## hcp Ti
DFT (PBEsol) results
lowest optical phonon at the zone centre (negative if imaginary): 127.1 cm⁻¹

## B1 CdS
MACE-MPA-0 (machine-learned potential) results
volume: 20.9 Å³ per atom
expt.: CdS (F-43m): volume 24.81 Å³/atom (diffraction)

## WMoO6 in Imma, no. 74, external pressure of 4 GPa
DFT (r2SCAN) results
lattice constant a: 7.452 Å
lattice constant b: 7.453 Å
lattice constant c: 7.892 Å
density: 5.694 g/cm³
mean distance to the nearest neighbour: 1.808 Å
shortest distance from Mo to its first shell of neighbours: 1.722 Å

## CaMgNH in I41md, no. 109, +1.5% (100) biaxial strain
PBE+D3(BJ) results
volume: 13.3 Å³ per atom

## CsCl-type IrAl
DFT (r2SCAN) results
remark: doubtful
mean Fermi velocity: 3.948 10⁵ m/s

## Cs2SbNbO6 in P4/mmm, no. 123
MACE-MPA-0 (machine-learned potential) results
bulk modulus: 126 GPa

## Ru5GeSi4 in R-3m, no. 166
DFT (r2SCAN) results
lattice constant a: 4.150 Å
lattice constant c: 25.46 Å
density: 9.057 g/cm³
mean distance to the nearest neighbour: 2.509 Å
shortest distance from Ge to its first shell of neighbours: 2.556 Å
longest distance from Ge to its first shell of neighbours: 2.588 Å

## Heusler TiCo2Sn, ε_[110] = +1%, uniaxial
DFT (PBEsol) results
density: 8.694 g/cm³
mean distance to the nearest neighbour: 2.592 Å
shortest distance from Sn to its first shell of neighbours: 2.597 Å
longest distance from Sn to its first shell of neighbours: 2.610 Å
mean transverse strain: -0.286 %
expt.: unstrained TiCo2Sn (AlCu2Mn type, Fm-3m): density 8.49 g/cm³ (X-ray density)

## GaAl2N3 in Cm, no. 8, +1% (001) biaxial strain
DFT (PBE) results
lattice constant a: 11.69 Å
lattice constant b: 3.189 Å
lattice constant c: 7.433 Å
density: 4.112 g/cm³
mean distance to the nearest neighbour: 1.918 Å
shortest distance from Al to its first shell of neighbours: 1.903 Å

## Ti2Pt2GeSi in P-4m2, no. 115, -0.75% (001) biaxial strain
DFT (PBEsol) results
remark: doubtful
mean electronic relative permittivity: 18.50
long-wavelength refractive index (mean over directions): 4.302

## C in Fd-3m, +1% biaxial strain in the (001) plane
GW (G0W0@PBE) results
computed smallest direct gap: 7.146 eV
expt.: unstrained C (diamond, Fd-3m): smallest direct gap 7.3 eV (298 K)

## FePd3Ni3Al in P-4m2, no. 115
AM05 results
net moment: 0.62 μB per atom

## In2AlAs3 in P3m1, on the lattice of In2AlSb3
DFT (r2SCAN) results
computed band gap: 0.00 eV

## Cs2Li2TeSe3 in P3m1, no. 156, external pressure of 0.5 GPa
PET-OMat-S (machine-learned potential) results
volume: 35.4 Å³ per atom

## Hf2ZrNbO8 in Pmm2, +1.5% biaxial strain in the (001) plane
SevenNet-l3i5 (machine-learned potential) results
volume: 11.7 Å³ per atom

## B2Te5 in I4/m
RPBE results
lowest optical phonon at the zone centre (negative if imaginary): 68.54 cm⁻¹